Calculated properties

Ge3Nd5Ru (space group Pnma, orthorhombic), NM calculation; r²SCAN; volume: 26.0 Å³/atom
Ge2Hf (space group Amm2, orthorhombic); r²SCAN; volume: 18.0 Å³/atom [measured: Ge2Hf (Cmcm): volume = 18.03 Å³/atom (diffraction)]
Li8Sr3Ca3CuP3N12 (space group P21); HSE; volume: 12.3 Å³/atom
C8NaSb2Ta5Ti4 (space group R-3m, rhombohedral); r²SCAN; volume: 12.9 Å³/atom
SrCaTe2 (space group R-3m); r2SCAN+rVV10; volume: 34.4 Å³/atom
BiPbTe3 (space group R3m, rhombohedral); r2SCAN+rVV10; volume: 34.0 Å³/atom
Al4Au7S10 (space group Ibam, orthorhombic); r²SCAN; volume: 22.6 Å³/atom
CaHf2N3OSc (space group P4/nmm, tetragonal); GGA-PBEsol; volume: 11.7 Å³/atom
BiO3Sr (space group R-3, rhombohedral); r²SCAN; volume: 15.7 Å³/atom [measured: BiO3Sr (P21/c): volume = 15.38 Å³/atom (diffraction)]
CO2Sc3 (space group P-3m1, trigonal); r²SCAN; volume: 11.7 Å³/atom
OY (space group R-3m, rhombohedral); r²SCAN; volume: 18.1 Å³/atom
GdNaO2 (space group I4_1/amd, tetragonal); r²SCAN; volume: 14.2 Å³/atom [measured: volume = 14.28 Å³/atom (diffraction)]
AuIr18Ni8 (space group Immm, orthorhombic); r²SCAN; volume: 13.3 Å³/atom
Al2CaMgN6Si2 (space group P2_1, monoclinic); r²SCAN; volume: 11.1 Å³/atom
RbPtTe (space group P213); r²SCAN; volume: 31.2 Å³/atom
F16HgO16P8TcTl6 (space group C2/m, monoclinic); r2SCAN+rVV10; volume: 16.2 Å³/atom
As6SeSi5Ta7 (space group P-4m2, tetragonal); r²SCAN; volume: 16.4 Å³/atom
HgP3Si21Zn3 (space group P-3m1, trigonal); r2SCAN+rVV10; volume: 20.4 Å³/atom
Zn4GaAlAs2Se4 (space group C222); r²SCAN; volume: 22.8 Å³/atom
GeLa3Te2 (space group I4/mmm, tetragonal); r²SCAN; volume: 33.4 Å³/atom
ordered RhIn0.5Al0.5 (space group P4/mmm, tetragonal); r²SCAN; volume: 14.8 Å³/atom
BeIrSr2 (space group R3m, rhombohedral); r2SCAN+rVV10; volume: 28.6 Å³/atom
Ag2STe2 (space group C2/m, monoclinic); r2SCAN+rVV10; volume: 26.8 Å³/atom
O6ScY3 (space group Ia-3, cubic); r²SCAN; volume: 14.1 Å³/atom